Computed values

TaHfSe4, 2D sheet, both in-plane lattice constants changed by +1.5%
functional: PET-OMat-S (machine-learned potential)
remark: without LO-TO splitting
ω_max(Γ): 231 1/cm

W2Zr in No. 227, -1.2% (001) biaxial strain
functional: MACE-MPA-0 (machine-learned potential)
remark: without LO-TO splitting
ω_max(Γ): 195 1/cm

YKS2 in No. 166, at 2 GPa
functional: CHGNet 0.3.0+D3(BJ) (machine-learned potential)
remark: without LO-TO splitting
ω_max(Γ): 240 1/cm

SnNa2MgSe4 in No. 12
functional: PET-OMAD-S (machine-learned potential)
remark: without LO-TO splitting
ω_max(Γ): 265 1/cm

Ag8SeS3 in Pm-3m
functional: PET-OMat-S (machine-learned potential)
remark: without LO-TO splitting
ω_max(Γ): 208 1/cm

FeNa2O4 in No. 63
functional: PET-OMat-S (machine-learned potential)
remark: without LO-TO splitting
ω_max(Γ): 859 1/cm

filled skutterudite Ru4CeP12, at 6 GPa
functional: DFT (LDA)
remark: without LO-TO splitting
ω_max(Γ): 454 1/cm

rutile-type RuO2, ε_[001] = +0.5%, uniaxial
functional: DFT (PBEsol)
remark: without LO-TO splitting
ω_max(Γ): 717 1/cm
experiment: unstrained RuO2 (rutile, P42/mnm): highest zone-centre phonon = 716 cm⁻¹ (single crystal, B2g, highest of Raman-active modes only, Raman scattering)

Mn2Ta Laves phase, +1.6% (0001) biaxial strain
functional: CHGNet 0.3.0 (machine-learned potential)
remark: without LO-TO splitting
ω_max(Γ): 184 1/cm

wurtzite HgTe, (11-20) in-plane biaxial strain of +2.4%, no out-of-plane cell relaxation
functional: SevenNet-l3i5 (machine-learned potential)
remark: without LO-TO splitting
ω_max(Γ): 119 1/cm
experiment: HgTe (zinc blende, F-43m): highest zone-centre phonon = 116 cm⁻¹ (film, 1.5 K, resonant Raman scattering)

delafossite AlAuO2 in No. 166
functional: DFT (PBE)
remark: without LO-TO splitting
ω_max(Γ): 674 1/cm

rock-salt ZrC, ε_[001] = +4.5%, uniaxial
functional: DFT (PBE)
remark: without LO-TO splitting
ω_max(Γ): 435 1/cm
experiment: unstrained ZrC (Fm-3m): zone-centre TO phonon = 13 THz (zone-centre optical mode, TO and LO not distinguished)

ZnBe3O4 in No. 121, +0.5% (001) biaxial strain
functional: DFT (PBEsol)
remark: without LO-TO splitting
ω_max(Γ): 780 1/cm

ZnAgZrC2 in No. 119, at 1.5 GPa
functional: MACE-MPA-0 (machine-learned potential)
remark: without LO-TO splitting
ω_max(Γ): 497 1/cm

GaInSe2 in No. 123
functional: DFT (PBEsol)
remark: without LO-TO splitting
ω_max(Γ): 161 1/cm

GaIn2Sb2As in No. 44
functional: MACE-MPA-0 (machine-learned potential)
remark: without LO-TO splitting
ω_max(Γ): 204 1/cm

GeSi3 in No. 10, (100) in-plane biaxial strain of -2.4%, no out-of-plane cell relaxation
functional: Tersoff (force field)
remark: without LO-TO splitting
ω_max(Γ): 558 1/cm
experiment: Si0.75Ge0.25 (diamond-type random alloy, Fd-3m): highest zone-centre phonon = 502 cm⁻¹ (film, 300 K, Raman scattering)

Co2Pt2SiGe3 in No. 6
functional: PET-OMat-S (machine-learned potential)
remark: without LO-TO splitting
ω_max(Γ): 376 1/cm

CuAlSb2P2 in C2
functional: MACE-MPA-0 (machine-learned potential)
remark: without LO-TO splitting
ω_max(Γ): 332 1/cm

AlBiO3 in R-3, -1.2% biaxial strain in the (0001) plane
functional: r2SCAN+D4
remark: without LO-TO splitting
ω_max(Γ): 760 1/cm

Al3In in I4/mmm, -1% biaxial strain in the (001) plane
functional: DFT (PBEsol)
remark: doubtful: the k-mesh, or the interpolation on it, may be too coarse; without LO-TO splitting
ω_max(Γ): 254 1/cm

In3P2As in No. 119
functional: PET-OMAD-S (machine-learned potential)
remark: without LO-TO splitting
ω_max(Γ): 314 1/cm

hexagonal Li3P in P63/mmc, +1% biaxial strain in the (0001) plane
functional: revPBE+D3(BJ)
remark: without LO-TO splitting
ω_max(Γ): 568 1/cm

cubic ZrO2
functional: DFT (PBEsol)
remark: without LO-TO splitting
ω_max(Γ): 571 1/cm
experiment: ZrO2 (monoclinic, P21/c): highest zone-centre phonon = 757 cm⁻¹ (highest Raman-active mode, Raman spectroscopy)

Mg4TeSe3 in No. 215
functional: MACE-MPA-0 (machine-learned potential)
remark: without LO-TO splitting
ω_max(Γ): 279 1/cm

NbAlO4 in No. 115, at 5 GPa
functional: DFT (PBE)
remark: without LO-TO splitting
ω_max(Γ): 733 1/cm

Cd2AsBr in P3m1, +1% biaxial strain in the (0001) plane, other dimensions held
functional: MACE-MPA-0+D3(BJ) (machine-learned potential)
remark: without LO-TO splitting
ω_max(Γ): 205 1/cm

Hg4SSe3 in No. 8
functional: PET-MAD-S 1.6 (machine-learned potential)
remark: without LO-TO splitting
ω_max(Γ): 234 1/cm

Sn4CuPd3 in No. 164
functional: DFT (PBE)
remark: without LO-TO splitting
ω_max(Γ): 195 1/cm

TiSnSSe3, sheet, +2% uniaxial strain along a shortest lattice vector
functional: PET-OMAD-S (machine-learned potential)
remark: without LO-TO splitting
ω_max(Γ): 312 1/cm

ZnCl2 in No. 166, at 1 GPa
functional: PBE+D3(BJ)
remark: without LO-TO splitting
ω_max(Γ): 262 1/cm

rock-salt YSe in No. 225
functional: PET-MAD-S 1.6 (machine-learned potential)
remark: without LO-TO splitting
ω_max(Γ): 203 1/cm